Computed values

zinc-blende AlSb, at 4.5 GPa / GW (G0W0@PBE) / calculated band gap: 1.58 eV; vs lab value: AlSb (zincblende, F-43m) at ambient pressure: band gap 1.6 eV (0 K)
InB3N4 (C2/m) / r2SCAN+rVV10 / calculated band gap: 0.42 eV
1T-PtS2 (P-3m1, no. 164) / HSEsol / calculated band gap: 1.14 eV; vs lab value: band gap 0.7 eV (powder, quoted from Hulliger)
CrCsP2Se7 (C2, no. 5), at 1 GPa / HSEsol / calculated band gap: 1.98 eV
AsLi6P (P-6m2, no. 187), ε_biax = +3% in the (10-10) plane / SCAN / calculated band gap: 1.01 eV
NNaS2 (Imm2, no. 44) / rSCAN / calculated band gap: 0.60 eV
NbO5Ta (P2/m, no. 10) / PBE0@PBE / calculated band gap: 4.59 eV
graphite (C) (P63/mmc), +1% biaxial strain in the (0001) plane, other dimensions held / LDA / calculated band gap: 0.00 eV; vs lab value: unstrained C (graphite, P63/mmc): band gap 0.0 eV (0 K)